Au5W (P-62m, hexagonal) / PET-OMAD-S (machine-learned potential) / cell volume per atom: 16.5 Å^3/atom
CaOF (C2/m, monoclinic), +3.6% biaxial strain in the (001) plane / DFT-PBEsol / cell volume per atom: 13.3 Å^3/atom
Cu2CeLa3O8 (Amm2, orthorhombic), at 4 GPa / BEEF-vdW / cell volume per atom: 14.0 Å^3/atom
C26H8F4N4S2 (P21/c), at 1.5 GPa / HSE06+D3 / cell volume per atom: 10.8 Å^3/atom; vs experiment: C26H8F4N4S2 (P21/c) at ambient pressure: volume = 12.05 Å³/atom (298 K, diffraction)
V4TaZr (Pmma, orthorhombic) / DFT-PBEsol / cell volume per atom: 15.3 Å^3/atom
AlZnIr2 (Fm-3m, cubic) / DFT-PBEsol / cell volume per atom: 13.3 Å^3/atom
In2LaNaI6 (R3, rhombohedral) / optPBE-vdW / cell volume per atom: 45.9 Å^3/atom
ScCu2Zn (Fm-3m) / DFT-PBEsol / cell volume per atom: 14.2 Å^3/atom
C16H4F6P2S2 (P-1, triclinic) / HSE06+D3 / cell volume per atom: 12.8 Å^3/atom
CsPbCO3F (P-6m2) / DFT (r2SCAN) / cell volume per atom: 18.1 Å^3/atom; vs experiment: volume = 18.35 Å³/atom (293 K, diffraction)
SnCu2Te3 (Imm2, orthorhombic), at 3 GPa / DFT (r2SCAN) / cell volume per atom: 27.3 Å^3/atom
carbon ditelluride (Pbcn, orthorhombic) / rVV10 / cell volume per atom: 33.7 Å^3/atom